Computed values

cesium manganese tribromide [P6<sub>3</sub>/mmc, No. 194]
functional: BEEF-vdW
remark: not the ground state
V/N: 36.1 Å^3/atom
observed: volume 32.76 Å³/atom (diffraction)

Ti3MoRu2 [P4/mmm]
functional: r2SCAN+rVV10
V/N: 14.8 Å^3/atom

FeSn<sub>4</sub> [P4/mcc, No. 124], ε<sub>biax</sub> = +1.5% in the (001) plane
functional: N12
V/N: 22.2 Å^3/atom

MnCoNi<sub>2</sub> [Pmmm, No. 47], ε<sub>biax</sub> = -1.5% in the (001) plane
functional: MEAM (force field)
V/N: 11.1 Å^3/atom

Bi2MnAlO6 [P4/mmm]
functional: DFT (r2SCAN)
V/N: 11.2 Å^3/atom

Mg<sub>4</sub>Pt<sub>3</sub>Cd [P4/mmm, No. 123]
functional: PET-OMat-S (machine-learned potential)
V/N: 17.0 Å^3/atom

CdGaAlSe<sub>3</sub>Te [P1, No. 1]
functional: DFT-PBEsol
V/N: 27.0 Å^3/atom

Pd<sub>2</sub>AuCuSn<sub>4</sub> [P312, No. 149]
functional: MACE-MPA-0 (machine-learned potential)
V/N: 21.2 Å^3/atom

VW<sub>2</sub>AlC<sub>2</sub> [P6<sub>3</sub>/mmc, No. 194]
functional: DFT-PBEsol
V/N: 11.7 Å^3/atom

silicon dioxide [P6<sub>2</sub>22, No. 180], -1.2% uniaxial deformation along [0001]
functional: DFT (r2SCAN)
V/N: 13.6 Å^3/atom
observed: unstrained SiO2 (P6222): volume 13.23 Å³/atom (diffraction)

KNaTa2O6 [Amm2], +1.5% biaxial strain in the (100) plane
functional: DFT-PBEsol
V/N: 12.8 Å^3/atom

Na<sub>6</sub>CrS<sub>4</sub> [P6<sub>3</sub>mc, No. 186], AFM, alternating (0001) planes
functional: DFT (r2SCAN)
V/N: 21.6 Å^3/atom

In<sub>2</sub>Ga<sub>2</sub>P<sub>3</sub>Sb [Cm, No. 8]
functional: DFT (r2SCAN)
V/N: 25.1 Å^3/atom

C<sub>4</sub>H<sub>3</sub>FeO<sub>4</sub>P [Cc, No. 9]
functional: rVV10
V/N: 13.4 Å^3/atom
observed: volume 14.06 Å³/atom (123 K, diffraction)

D03 triiron silicide, -4.5% uniaxial deformation along [111]
functional: DFT-PBEsol
V/N: 10.3 Å^3/atom
observed: unstrained Fe3Si (Fm-3m): volume 11.24 Å³/atom (diffraction)

Ba<sub>5</sub>SrTi<sub>4</sub>O<sub>14</sub> [Amm2, No. 38]
functional: CHGNet 0.3.0 (machine-learned potential)
V/N: 14.5 Å^3/atom

HfZrS<sub>3</sub>Se [Cm, No. 8]
functional: rev-vdW-DF2
V/N: 22.9 Å^3/atom

Pb<sub>2</sub>SnHg<sub>2</sub>Te<sub>5</sub> [R3m, No. 160]
functional: DFT-PBEsol
V/N: 30.3 Å^3/atom

MnRuRhGa [R3m], at 3 GPa
functional: DFT (r2SCAN)
V/N: 13.3 Å^3/atom

Hf<sub>2</sub>NbSi<sub>2</sub>Ge [Cmmm, No. 65]
functional: PET-MAD-S 1.6 (machine-learned potential)
V/N: 17.2 Å^3/atom

Ba<sub>3</sub>Cd<sub>2</sub>P<sub>4</sub> [C2/m, No. 12]
functional: PET-OMat-S (machine-learned potential)
V/N: 27.2 Å^3/atom

SnAl2C [R-3m]
functional: MACE-MPA-0 (machine-learned potential)
V/N: 16.2 Å^3/atom

Ga8P7Sb [I-42m]
functional: DFT-PBEsol
V/N: 21.0 Å^3/atom

Si2GeSn [P2/m]
functional: PET-OMat-S (machine-learned potential)
V/N: 24.7 Å^3/atom

HfNbF<sub>6</sub> [Fm-3m, No. 225]
functional: CHGNet 0.3.0 (machine-learned potential)
V/N: 19.1 Å^3/atom

NbSnPtSe<sub>6</sub> [R3, No. 146], at 1 GPa
functional: rev-vdW-DF2
V/N: 23.2 Å^3/atom

Sr<sub>3</sub>CaAg<sub>8</sub> [C2, No. 5], at 2 GPa
functional: DFT (r2SCAN)
V/N: 24.0 Å^3/atom

Ca<sub>3</sub>Ag<sub>4</sub>In<sub>2</sub> [C2/m, No. 12], +2.4% uniaxial deformation along [100]
functional: DFT-PBEsol
V/N: 23.9 Å^3/atom

Mo<sub>4</sub>Zr [I4/m, No. 87]
functional: EAM (force field)
V/N: 16.5 Å^3/atom

NbWMoSe<sub>6</sub> [Cm, No. 8], at 2 GPa
functional: rVV10
V/N: 20.9 Å^3/atom

chromium dinitride [P-6m2, No. 187]
functional: vdW-DF3-opt1
V/N: 7.8 Å^3/atom

LaCuP [P6<sub>3</sub>/mmc, No. 194]
functional: DFT (r2SCAN)
V/N: 20.0 Å^3/atom